Calculated properties

We ran rev-vdW-DF2 on GeSb₂STe₃ (R3m, no. 160) and found that its calculated band gap Eg is 0.00 eV. We ran DFT-PBEsol on a (010) slab of PtNiGeSi (Pmc2₁, no. 26) (d_slab = 11.8 Å) and found that its DOS near EF (about ±0.2 eV) is 0.474 states/eV per atom. When a neutral hafnium vacancy (VHf) in HfCl₄ (hafnium chloride) (P1̄, no. 2) (30-atom simulation cell) is calculated with HSE06@PBE, the calculated gap between the highest occupied and lowest unoccupied levels is 2.496 eV. We ran HSE06@PBE on a (101̄0) slab of wurtzite Si₀.₅Ge₀.₅ (P6₃mc, no. 186) (6.8 Å layer with hydrogen surface passivation) (remark: doubtful: the k-mesh, or the interpolation on it, may be too coarse) and found that its calculated lowest direct band-gap energy E_dir is 1.735 eV. Measurements on bulk LiGaO2 (Pna21) find a band gap of 5.6 eV (powder, optical band gap). When a (100) slab of β-LiGaO₂ (d_slab = 10.8 Å) is calculated with DFT-HSE06, the calculated lowest direct band-gap energy E_dir is 3.595 eV. When Na₃AsS₂Se₂ (P2₁, no. 4) is calculated with PET-OMAD-S (machine-learned potential), the average volume per atom is 22.9 A^3/atom. When Tl6SiGeF14 (Cmmm) is calculated with PET-MAD-S 1.6 (machine-learned potential), the average volume per atom is 16.7 A^3/atom. When a neutral Si-on-Ti antisite (site 3 of 3) in NbTi3Si3Ge (Pm) (32-atom cell) is calculated with DFT-PBEsol, the DOS near EF (about ±0.4 eV) is 0.552 states/eV per atom.